Computed values

DD-r²SCANH with spin-orbit coupling gives HgBeTe2 [I-42d, tetragonal] a calculated energy band gap of 1.6 eV. an optimally tuned hybrid with spin-orbit coupling gives NaGaO2 [Pna21, orthorhombic] a calculated energy band gap of 6.1 eV. HSE predicts that Ca3SnTe4 [P4/mmm, tetragonal] has a calculated energy band gap of 1.0 eV. HSE gives MnTi2S6 [P-3m1, trigonal] a calculated energy band gap of 0.7 eV. r²SCAN gives Sc2V3O8 [C2/m, monoclinic] a calculated energy band gap of 0.0 eV. r²SCAN predicts that Sc2CuGa3 [Pmm2] has a calculated energy band gap of 0.0 eV. r²SCAN+U predicts that MnInO3 [P63cm, hexagonal] has a calculated energy band gap of 1.2 eV. HSE predicts that ordered Rb0.5Na0.5TaO3 [P4/mmm, tetragonal] has a calculated energy band gap of 3.6 eV. HSE predicts that SmInS3 [Pmc21] (remark: 4f levels left out) has a calculated energy band gap of 2.2 eV. r²SCANh gives FeIrO4 [I41md, tetragonal] a calculated energy band gap of 0.7 eV. HSE gives Pb2MgWO6 [Fm-3m] a calculated energy band gap of 3.5 eV. HSE predicts that Ba3NbO6 [P1, triclinic] has a calculated energy band gap of 2.4 eV. r²SCAN+rVV10 gives BiSc3S6 [P21/m, monoclinic] a calculated energy band gap of 1.8 eV. HSE gives Ba2InO3I [P4/nmm, tetragonal] a calculated energy band gap of 2.9 eV. HSE predicts that NdAlO3 [R-3c, rhombohedral] (remark: 4f levels left out) has a calculated energy band gap of 5.7 eV. HSE gives Gd2ZrO5 [Pnma, orthorhombic] a calculated energy band gap of 5.4 eV. HSE predicts that MgNiGe2O6 [C2/c] has a calculated energy band gap of 3.8 eV. HSE predicts that CaCu2SiSeS3 [Cm, monoclinic] has a calculated energy band gap of 2.7 eV. HSEsol gives HfSnO4 [Cmmm, orthorhombic] a calculated energy band gap of 4.2 eV. HSE gives ordered GeSe0.75S0.25 [P-1, triclinic] a calculated energy band gap of 1.5 eV. In the lab, GeSe0.75S0.25 (alloy, Pnma) shows a band gap of 1.27 eV (nanostructure, diffuse reflectance). PBE0 gives Ba3BP3O12 [Ibca, orthorhombic] a calculated energy band gap of 7.6 eV. HSE06 with spin-orbit coupling gives HgSb2 [P-3m1, trigonal] a calculated energy band gap of 0.0 eV. HSE predicts that La6BO6N3 [Cmc21, orthorhombic] has a calculated energy band gap of 2.0 eV. r²SCANh predicts that BaTa2O6 [Pbam, orthorhombic] has a calculated energy band gap of 4.3 eV. Experimentally, BaTa2O6 (orthorhombic) has a band gap of 4.1 eV. HSE gives SrAg2GeTe4 [I222, orthorhombic] a calculated energy band gap of 0.0 eV. HSE predicts that YPtSb [F-43m] has a calculated energy band gap of 0.9 eV. As measured, YPtSb (F-43m) has a band gap of 0.16 eV (high-temperature resistivity). HSE gives CuZn3GaS5 [P1, triclinic] a calculated energy band gap of 2.7 eV. HSE gives orthorhombic antiperovskite Ca3AsN a calculated energy band gap of 1.7 eV. optB88-vdW gives alpha-SnS a calculated energy band gap of 1.0 eV. In the lab, it shows a band gap of 1.05 eV (alpha-SnS, orthorhombic Pnma). DD-r²SCANH with spin-orbit coupling predicts that BaLu2O4 [Pnma, orthorhombic] has a calculated energy band gap of 5.7 eV. HSE predicts that Ca3GeO5 [P63mc, hexagonal] has a calculated energy band gap of 3.8 eV. r²SCAN+rVV10 predicts that Ag2HgSiTe4 [I-42m, tetragonal] has a calculated energy band gap of 0.2 eV.